Simulation summary

- lutetium scandium aluminum oxide (Lu2ScAlO6) [#148]: SevenNet-l3i5 (machine-learned potential) (remark: without LO-TO splitting) highest zone-center phonon frequency 670 cm⁻¹
- zirconium titanium molybdenum nitride (ZrTi2MoN4) [#160]: PET-MAD-S 1.6 (machine-learned potential) (remark: without LO-TO splitting) highest zone-center phonon frequency 566 cm⁻¹
- hafnium cobalt nickel silicide (Hf3CoNiSi3) [#38]: SevenNet-0 (machine-learned potential) (remark: without LO-TO splitting) highest zone-center phonon frequency 390 cm⁻¹
- rock-salt CsBr [#225]: GGA-PBE (remark: without LO-TO splitting) highest zone-center phonon frequency 64 cm⁻¹ [experiment: CsBr (Pm-3m): highest zone-centre phonon = 76.39 cm⁻¹ (measured phonon dispersion)]
- InAl3AsSb3 [#8]: PET-OMat-S (machine-learned potential) (remark: without LO-TO splitting) highest zone-center phonon frequency 332 cm⁻¹
- wurtzite MgO [P63mc], +1.12% shear strain between [1-100] and [11-20]: PET-OMAD-S (machine-learned potential) (remark: without LO-TO splitting) highest zone-center phonon frequency 524 cm⁻¹ [experiment: unstrained MgO (rocksalt, Fm-3m): highest zone-centre phonon = 396.5 cm⁻¹ (single crystal, 295 K, infrared reflectance)]
- Al2NP [#156]: optB88-vdW (remark: without LO-TO splitting) highest zone-center phonon frequency 630 cm⁻¹
- hcp Fe, ε_biax = +1.5% in the (0001) plane: PET-MAD-S 1.6 (machine-learned potential) (remark: without LO-TO splitting) highest zone-center phonon frequency 304 cm⁻¹
- tungsten molybdenum oxide (WMoO4) [#187]: r2SCAN+rVV10 (remark: without LO-TO splitting) highest zone-center phonon frequency 743 cm⁻¹
- MgZn3S2Se2 [#156], uniaxially strained by -2.25% along [0001]: PBE+D3 (remark: without LO-TO splitting) highest zone-center phonon frequency 399 cm⁻¹
- ZrSn3S8 [R-3m], +1.5% biaxial strain in the (0001) plane: GGA-PBEsol (remark: without LO-TO splitting) highest zone-center phonon frequency 323 cm⁻¹
- lutetium gallium aluminum oxide (Lu2GaAlO6) [#146]: r²SCAN (remark: without LO-TO splitting) highest zone-center phonon frequency 717 cm⁻¹
- cristobalite-type BAsO4 [I-4], +1% biaxial strain in the (110) plane: GGA-PBEsol (remark: without LO-TO splitting) highest zone-center phonon frequency 941 cm⁻¹
- tin hafnium oxide (SnHfO4) [#65], using the SnGeO4 cell parameters: MACE-MPA-0 (machine-learned potential) (remark: without LO-TO splitting) highest zone-center phonon frequency 901 cm⁻¹
- TaSbO5 [I4mm]: LDA+U (remark: without LO-TO splitting) highest zone-center phonon frequency 1016 cm⁻¹
- gallium aluminum oxide (GaAlO3) [#161]: MACE-MPA-0 (machine-learned potential) (remark: without LO-TO splitting) highest zone-center phonon frequency 687 cm⁻¹